First-principles data

With SevenNet-0+D3(BJ) (machine-learned potential), we obtain for GaAlN2 in R3m (+0.75% uniaxial strain along [11-20]) a volume of 11.0 Å³ per atom.
Calculations on Cu in Fm-3m with DFT-PBE yield a volume of 12.1 Å³ per atom. Measurements on it find a volume of 11.81 Å³/atom (diffraction).